Within GGA-PBEsol, germanium diselenide (space group I-42d, No. 122) (-1.5% biaxial strain in the (110) plane) is found to have a low-frequency dielectric constant of 12.
Within GGA-PBEsol, BeZnSe2 (space group Pna2_1, No. 33) is found to have a low-frequency dielectric constant of 9.
Within r²SCAN, BaCaMgTe3 (space group Cmcm, No. 63) (-3% biaxial strain in the (100) plane) is found to have a low-frequency dielectric constant of 12.
Within GGA-PBEsol, Ga4SnO8 (space group C2/m, No. 12) is found to have a low-frequency dielectric constant of 10.
Rb2ZnGeSe4 (space group I-42m, No. 121) (-3% biaxial strain in the (100) plane, other dimensions held) was studied in r²SCAN, where its low-frequency dielectric constant equals 8.
Within r²SCAN, Cs2AcLaSe4 (space group P2/m, No. 10) is found to have a low-frequency dielectric constant of 12.
Within GGA-PBEsol, ordered Cs0.5K0.5O (space group C2/c, No. 15) is found to have a low-frequency dielectric constant of 9.
Ca2LaTaO6 (space group R-3, No. 148) was studied in r²SCAN, where its low-frequency dielectric constant equals 29. Experiment gives Ca2LaTaO6 (P21/c) a static permittivity of 23 (ceramic, at microwave frequency).
TiO2-II (space group Pbcn) (-1.2% uniaxial strain along [010]) was studied in r²SCAN, where its low-frequency dielectric constant equals 65. Experiment gives unstrained TiO2 (phase not stated) a static permittivity of 90 (ceramic, at 1 MHz).
Bi2SO6 (space group C2/c, No. 15) was studied in r²SCAN, where its low-frequency dielectric constant equals 40.
Within r²SCAN+D3(BJ), ordered Sr0.25Ca0.75S (space group P4/mmm, No. 123) (+1.5% uniaxial strain along [110]) is found to have a low-frequency dielectric constant of 11.
Within r²SCAN+D3(BJ)-ATM, Ba3P2O8 (space group R-3m) is found to have a low-frequency dielectric constant of 13.
Ag3NbSe4 (space group P-43m, No. 215) was studied in GGA-PBEsol, where its low-frequency dielectric constant equals 6.
Within GGA-PBEsol, Ga2SeTe2 (space group Imm2, No. 44) (+2% biaxial strain in the (001) plane) (remark: doubtful) is found to have a low-frequency dielectric constant of 14.
Within r²SCAN, NaAlSe2 (space group I4/mcm, No. 140) is found to have a low-frequency dielectric constant of 13.
ZnSiF6 (space group Fm-3m) was studied in GGA-PBEsol, where its low-frequency dielectric constant equals 6.
Within GGA-PBEsol, AgBS2 (space group I-42d, No. 122) is found to have a low-frequency dielectric constant of 10.
Al5As2P3 (space group R3m) (+1.5% biaxial strain in the (0001) plane, other dimensions held) was studied in GGA-PBEsol, where its low-frequency dielectric constant equals 11.
BaB2GeO6 (space group R-3, No. 148) was studied in GGA-PBEsol, where its low-frequency dielectric constant equals 11.
Sr4AsBiO (space group I4mm, No. 107) (on the lattice of Sr4PBiO) was studied in GGA-PBEsol (remark: doubtful), where its low-frequency dielectric constant equals 21.
Sr2AlNbO6 (space group Fm-3m) (+1.6% uniaxial strain along [110]) was studied in GGA-PBEsol, where its low-frequency dielectric constant equals 30. In experiments on unstrained Sr2AlNbO6 (Fm-3m), the static permittivity is 18.7 (polycrystal, 90 K, capacitance bridge).
Cs2SiH6 (space group Fm-3m) was studied in GGA-PBEsol, where its low-frequency dielectric constant equals 6.
Na6OTe2 (space group P-3m1, No. 164) was studied in r²SCAN, where its low-frequency dielectric constant equals 11.
Within GGA-PBEsol, KNa2CdH5 (space group Immm, No. 71) is found to have a low-frequency dielectric constant of 17.